crystal, symmetry, case, functional, magnetic moment [μB/atom], experimental value
Ti2Co, I4/mmm, -, r2SCAN meta-GGA, 0.18, -
Co2AgAl4, R-3m, "(11-20) surface, 7.0 Å film", r2SCAN meta-GGA, 0.36, -
MoFePtNi, -, "(100) film, about 7 Å thick", optB86b-vdW, 0.45, -
PbMn2Br6, C2/m, -, r2SCAN+D3(BJ), 1.11, -
NdZnAsO, P4/nmm, -, r2SCAN meta-GGA, 0.75, -
BaY2Ag3, -, "film with its surfaces parallel to the (110) planes, about 8 Å thick, orientation given in the ordered crystal's axes, with europium in place of the outermost barium", DFT (PBEsol), 0.83, -
PuSb, Fm-3m, -, LDA (VWN), 2.51, "saturation moment per atom = 0.34 μB (single crystal, 5 K, SQUID magnetization)"
MnV5Co8Ga2, Amm2, -, r2SCAN meta-GGA, 0.87, -
GeTiTe3, R-3, -, MS-PBEl, 0.11, -
FeNi2, P-62m, -, r2SCAN meta-GGA, 1.37, "FeNi2 (alloy, Fm-3m): saturation moment per atom = 1.444 μB (2 K, SQUID)"
TaFePt2, I4/mmm, -, HISS, 0.71, -
(100) Fe6PtNi2 surface, C2/m, 10.5 Å thick film, AM05, 2.04, -